Simulation summary

* Ca2IrPd3Ga4 (space group P-4m2): optB88-vdW DOS within ~0.4 eV of EF 0.429 states/eV per atom
* orthorhombic ordered W0.5Mo0.5SSe (space group Pmc21): r2SCAN+D3(BJ) volume per atom 19.4 Å³ per atom
* orthorhombic HfCuKS3 (space group Cmcm), Cu_Hf (q = 0), 36-atom cell: SOGGA (remark: doubtful: the moment doesn't fit the electron count, so bands are partly filled on this k-mesh) calculated maximum bandgap in the neighbourhood of the Fermi energy 0.804 eV, calculated highest occupied to lowest unoccupied eigenvalue gap 0.000 eV; vs experimental value: undoped HfCuKS3 (Cmcm): band gap 1.7 eV (powder, diffuse reflectance)
* TlSe-type In0.5Ga0.5Te, Ni_In, 1 in 8: SCAN+rVV10 total spin moment per cell 1 μB, highest spin moment of any atom 1.074 μB
* tetragonal CuNb2Ti (space group P4mm), Mo_Ti, 1 in 8: hybrid DFT (HSE06) energy of substitution 0.31 eV
* monoclinic TiCr2O4 (space group C2/c), V_O (q = 0), 28-atom cell: hybrid DFT (HSE06) average displacement of first-nearest-neighbor atoms away from the defect site -0.089 Å, maximum host-atom displacement 0.126 Å
* triclinic ordered Sc3AsTe1.5Se0.5 (space group P-1), I_Te (site 1 of 2), 1 in 9: DFT (r2SCAN) unit-cell edge length a 3.988 Å, b-axis length 8.118 Å, unit cell dimension c 9.052 Å, ⟨d⟩ from the doped site to its 6 NNs 3.113 Å, change in average atomic volume 0.498 %
* monoclinic Al3Ga4P3As4 (space group Cm), H_i (q = 0), 28-atom cell, from the pure elements: DFT (r2SCAN) formation enthalpy 1.92 eV